Crystal; Space group; System; Method; Remark; Result; experimental value
hcp elemental silver; P63/mmc, hexagonal; -; PET-OMAD-S (machine-learned potential); without LO-TO splitting; ω_max(Γ) 172 1/cm; -
TaNbCN; P3m1, trigonal; -; MACE-MPA-0 (machine-learned potential); -; "VRH shear modulus G 139.1 GPa; E_VRH 365.8 GPa; C11 529.0 GPa; C12 232.8 GPa; C13 222.3 GPa; C33 558.0 GPa"; -
SrGaSiH; P3m1, trigonal; -; DFT (LDA); -; calculated direct gap Eg,dir 1.146 eV; -
B2NP; P-4m2, tetragonal; -; DFT-PBEsol; -; elastic Debye temperature θD 1304 K; -
B1 cesium bromide; -; -; DFT-PBE; -; "VRH shear modulus G 5.14 GPa; E_VRH 13.25 GPa; C11 23.49 GPa; C12 3.89 GPa; C44 3.24 GPa"; "CsBr (Pm-3m): Young's modulus = 22 GPa; CsBr (cubic, Pm-3m): shear modulus = 8.8 GPa (293 K, polycrystal average from single-crystal data)"
gamma-CuTi-type TiAg; -; -; DFT-PBEsol; -; volume per atom 16.6 A^3/atom; TiAg (P4/mmm): volume = 17.17 Å³/atom (diffraction)
beta-cristobalite silicon dioxide; I-42d, tetragonal; -2% strain applied along the [001] axis; Vashishta (force field); -; "E_strain 0.835 meV/atom; uniaxial stress (tension positive) -0.903 GPa"; -
cristobalite-type boron phosphate; -; +1% (100) biaxial strain; DFT-PBEsol; -; "orientationally averaged effective hole mass (harmonic average) 3.745 m_e; VRH shear modulus G 59.84 GPa; E_VRH 130.7 GPa; E_strain 1.141 meV/atom; direction-averaged in-plane stress σip (positive for tension) 1.883 GPa"; -